Computed values

| Crystal | Symmetry | System | Method | Remark | Result | observed |
|---|---|---|---|---|---|---|
| Ba2ZrGeO6 | Fm-3m | - | PBEsol | - | lowest optical phonon at the zone centre (negative if imaginary) 127.0 cm⁻¹; mean electronic relative permittivity 4.853; long-wavelength refractive index (mean over directions) 2.203; birefringence (extraordinary less ordinary index) 0.000 | - |
| In2GaSb3 | P3m1 | - | PET-MAD-S 1.6 (machine-learned potential) | - | lowest optical phonon at the zone centre (negative if imaginary) 35.61 cm⁻¹ | - |
| InGaBN$_3$ | Cm | - | MACE-MPA-0 (machine-learned potential) | - | lowest optical phonon at the zone centre (negative if imaginary) -322.5 cm⁻¹ | - |
| SnGe4Si7 | Cm | - | PBE | - | formation energy 0.06 eV per atom | - |
| HfWS$_4$ | P-4m2 | - | PET-OMat-S (machine-learned potential) | without LO-TO splitting | highest zone-center phonon frequency 389 cm⁻¹ | - |
| CdHgSSe | P3m1 | - | MACE-MPA-0 (machine-learned potential) | - | volume 28.6 Å³ per atom | - |
| MgCd$_2$Sn$_3$O$_6$ | P4mm | - | rev-vdW-DF2 | - | volume 17.8 Å³ per atom | - |
| Ge5C7 | Cm | -2.25% biaxial strain in the (010) plane, other dimensions held | PET-OMAD-S (machine-learned potential) | - | energy relative to the unstrained cell 9.129 meV/atom; mean in-plane stress, positive in tension -5.591 GPa | - |
| Eu$_3$MnCoC$_6$ | P6$_3$/m | - | PBE+U | - | largest spin moment on one atom 6.670 μB | - |
| TlGaBi$_2$ | P4/mmm | -1.6% uniaxial strain along [100] | LAK | - | density of states within about 0.2 eV of the Fermi level 0.484 states/eV per atom; uniaxial stress, positive in tension -0.442 GPa | - |
| RbPbI$_2$Br | P4/mmm | - | SCAN | - | hole mass (harmonic mean over directions) 0.145 m_e | - |
| ZrGeO$_4$ | P-4m2 | - | LDA | - | formation energy -2.68 eV per atom | - |
| LaRhSn | P-62m | - | MS2 | doubtful: it includes the strain energy of another functional's geometry | formation energy -0.94 eV per atom | - |
| Lu | P63/mmc | - | MS2 | - | volume 27.6 Å³ per atom | volume 29.50 Å³/atom (diffraction) |
| HfZr5N6 | C2/m | - | PBE | - | formation energy -1.77 eV per atom | - |
| InP | - | +2% biaxial strain in the (001) plane | GFN1-xTB (tight binding) | - | volume 27.1 Å³ per atom | unstrained InP (F-43m): volume 25.41 Å³/atom (diffraction) |